Simulation summary

Compound  Space group  System  Functional  Remark  Top optical phonon [cm-1]  experiment
GeSi3  P-4m2  at 3 GPa  PBEsol  without LO-TO splitting  505  Si0.75Ge0.25 (diamond-type random alloy, Fd-3m): highest zone-centre phonon 502 cm⁻¹ (film, 300 K, Raman scattering)
Y2AgAuTe  P-6m2  at 3 GPa  PBEsol  without LO-TO splitting  209  -
Ga4PAs2Sb  P-42m  -  PBEsol  without LO-TO splitting  323  -
lithium peroxide (LiO)  P4_2/mnm  uniaxially strained by +1.6% along [100]  r²SCAN  without LO-TO splitting  875  unstrained LiO (P63/mmc): highest zone-centre phonon 790 cm⁻¹ (powder, Raman)
MgCd2ZnSO3  Pm  +1.6% uniaxial strain along [010]  SevenNet-0 (machine-learned potential)  without LO-TO splitting  485  -
RuSn  Pm-3m  -  PBEsol  without LO-TO splitting  165  -
rubidium rhodium sulfide RbRhS2  P-3m1  -  r²SCAN  without LO-TO splitting  326  -
TiHfSSe3  P3m1  -  rVV10  without LO-TO splitting  305  -
TaCo2B2  I4/mmm  -1.5% biaxial strain in the (110) plane  HSE06  without LO-TO splitting  702  -
NbAu2  I4/mmm  -  PBEsol  without LO-TO splitting  196  -
AlBrI2  Cm  -  HSE06+D3  without LO-TO splitting  445  -
copper arsenide Cu4As  I4/m  -  PET-OMAD-S (machine-learned potential)  without LO-TO splitting  197  -
lanthanum aluminum gallium oxide LaAlGa2O6  R-3  -  SevenNet-0 (machine-learned potential)  without LO-TO splitting  616  -
NbMo2  Cmcm  at 4 GPa  SevenNet-l3i5 (machine-learned potential)  without LO-TO splitting  222  -
CsAgPo  P4/nmm  biaxially strained by +1% in the (001) plane  r²SCAN  without LO-TO splitting  84  -
L10 FePt  P4/mmm  -  optB88-vdW  without LO-TO splitting  225  -
RePt8  I4/mmm  -  BEEF-vdW  without LO-TO splitting  163  -
lead bismuth hafnium oxide PbBi2HfO6  R3  -  HSE06  doubtful: two programs disagree under PBEsol; without LO-TO splitting  626  -
As2OSeS  P1  -  PBEsol  without LO-TO splitting  687  -
scandium lead tin oxide Sc2PbSnO6  R3  biaxially strained by +3% in the (0001) plane, cell otherwise fixed  r²SCAN  without LO-TO splitting  609  -
indium gallium aluminum arsenide In3Ga2AlAs6  Pmm2  -  r²SCAN  without LO-TO splitting  363  -
MoCo  P4/mmm  -2% biaxial strain in the (001) plane  PET-OMat-S (machine-learned potential)  without LO-TO splitting  244  -
barium cobalt gold nitride Ba2CoAuN  P4/mmm  at 1.5 GPa  HSE06  without LO-TO splitting  782  -
AlGa3N2As2  P3m1  -  HSE06  without LO-TO splitting  655  -